PBE run on Cu4Zn [#87], (110) slab, slab thickness = 4.1 Å finished: WF = 4.21 eV
HSE06@PBE run on ordered CsCl0.5Br0.5 [#123], neutral Cl on the Br site, supercell of 32 atoms finished: calculated widest band gap in the vicinity of the Fermi level = 5.799 eV, calculated gap between the highest occupied and lowest unoccupied levels = 5.799 eV
PBE run on tetragonal WSi2 [#139], (001) slab, slab thickness = 15.6 Å finished: WF = 4.50 eV [expt.: WSi2 (I4/mmm): work function 4.62 eV]
HSE06@PBE run on monoclinic InSe [#12], freestanding sheet, N = 4 layers finished: calculated bandgap energy = 1.83 eV [expt.: InSe (gamma, layered, R3m): optical gap 1.9 eV (few layers, 2 layers, photoluminescence)]
BLYP run on Ge4H, freestanding sheet, H → F in the outermost H layer finished: electron affinity = 6.67 eV
rev-vdW-DF2 run on 3R-WS2 [R3m], sheet, 3 layers (remark: doubtful) finished: VBM depth below vacuum = 5.46 eV [expt.: WS2 (R3m): ionisation energy 5.74 eV (film, 1 layer)]
PET-OMat-S (machine-learned potential) run on ordered Zr0.5Ti0.5O2 [#18], (010) slab, slab thickness = 5.1 Å finished: surface energy = 0.89 J m⁻²
PBEsol run on HgCd3S2Se2 [#156] finished: cell parameter a = 4.228 Å, lattice parameter c = 13.80 Å
r²SCAN run on W2MoS5Se, neutral W vacancy (next to 5 S and 1 Se) in a sheet, 27-atom cell, from the pure elements finished: E_form = 6.71 eV
PBE run on beta-GaAlO3 [C2/m], (100) surface, 11.9 Å film finished: surface energy = 0.42 J m⁻²
PBEsol run on face-centered cubic K, neutral H in an interstitial position, pure-element reservoirs, 27-atom supercell finished: E_form = -0.03 eV
optB88-vdW run on GeSb2Te4 [#160], Al replacing Ge, 1 in every 4 substituted finished: calculated gap between the highest occupied and lowest unoccupied levels = 0.000 eV
PBE run on InTeI, Sb substituting for Te in a sheet, 25% Sb finished: cell parameter a = 7.695 Å, thickness d from the bottommost to the topmost atom = 4.905 Å, average nearest-neighbor distance at the 3-coordinate dopant site = 2.940 Å, relative variation of the area per atom = -1.026 %
LDA run on PbSnO2 [#99], freestanding sheet, N = 3 layers (remark: doubtful) finished: VBM depth below vacuum = 5.64 eV
SCAN run on YB2C2 [#12] finished: density of electronic states g(E) within roughly 0.4 eV on either side of the Fermi level = 0.165 states/eV per atom
r²SCAN run on Hf3Ti3C2N4 [#8], neutral C vacancy defect (next to 4 Hf and 2 Ti), supercell of 36 atoms finished: density of electronic states g(E) within roughly 0.4 eV on either side of the Fermi level = 0.326 states/eV per atom
RPBE run on CoAl, (110) surface slab, approximately 8 Å thick, with Ge on the outermost Al sites finished: density of electronic states g(E) within roughly 0.2 eV on either side of the Fermi level = 0.626 states/eV per atom
RPBE run on Sc2AlGaN4 [#8] (remark: doubtful: it includes the strain energy of another functional's geometry) finished: ΔHf = -1.03 eV atom⁻¹
PBE run on ordered Cs0.5Na0.5F [#166] finished: average volume per atom = 20.1 Å³ per atom
PBE+D3(BJ) run on Hf4Se3S5 [Cm] finished: average volume per atom = 22.8 Å³ per atom
PBEsol run on Ga2Al3NP4 [#8], (010) slab, slab thickness = 3.7 Å finished: calculated minimum direct band gap = 2.293 eV
HSE06 run on Ge2Si [Pmn21] finished: calculated bandgap energy = 1.06 eV
Stillinger-Weber (force field) run on Hg2ZnTe3 [#9] finished: polycrystalline shear modulus in the Voigt-Reuss-Hill approximation = 16.07 GPa, E_VRH = 43.13 GPa, highest Γ-point phonon frequency of the simulation cell = 259.5 cm-1, ν_VRH = 0.342, polycrystalline longitudinal sound velocity = 3.011 km s⁻¹, transverse acoustic velocity vT in polycrystalline form = 1.475 km s⁻¹
PET-MAD-S 1.6 (machine-learned potential) run on antifluorite Ir2P, B replacing P, 1 in every 8 substituted finished: energy of substitution = 1.55 eV
PBE+D3(BJ) run on ordered InSe0.5S0.5 [#160], freestanding sheet, N = 2 layers finished: calculated minimum direct band gap = 1.255 eV
SevenNet-0+D3(BJ) (machine-learned potential) run on YScIn2Al2N6 [#156], neutral N vacancy defect (site 2 of 6), pure-element reservoirs, 36-atom supercell finished: E_form = 1.81 eV
PBEsol run on CuAuSn, (001) film, about 13 Å thick ({001} on the underlying tetragonal axes), with Sb for the outermost Sn finished: calculated bandgap energy = 0.00 eV
PBE run on W2MoN3 [Cm] finished: Debye temperature from elastic wave velocities = 524.1 K
HSE06 run on hexagonal Li3P [#194], (10-10) slab, slab thickness = 14.6 Å finished: calculated bandgap energy = 0.85 eV
PBEsol run on In4AlGa3P8 [#156] finished: mass density = 4.319 g/cc, mean NN distance = 2.412 Å, cell parameter a = 7.988 Å, lattice parameter c = 6.564 Å, mean nearest-neighbour (NN) distance of gallium for a coordination number of 4 = 2.394 Å, mean nearest-neighbour (NN) distance of aluminum for a coordination number of 4 = 2.378 Å
r²SCAN run on CaAl2Si2 [#164] (remark: doubtful: it includes the strain energy of another functional's geometry) finished: ΔHf = -0.36 eV atom⁻¹
PET-MAD-S 1.6 (machine-learned potential) run on TiW [#65], (010) slab, slab thickness = 11.4 Å finished: surface energy = 2.60 J m⁻²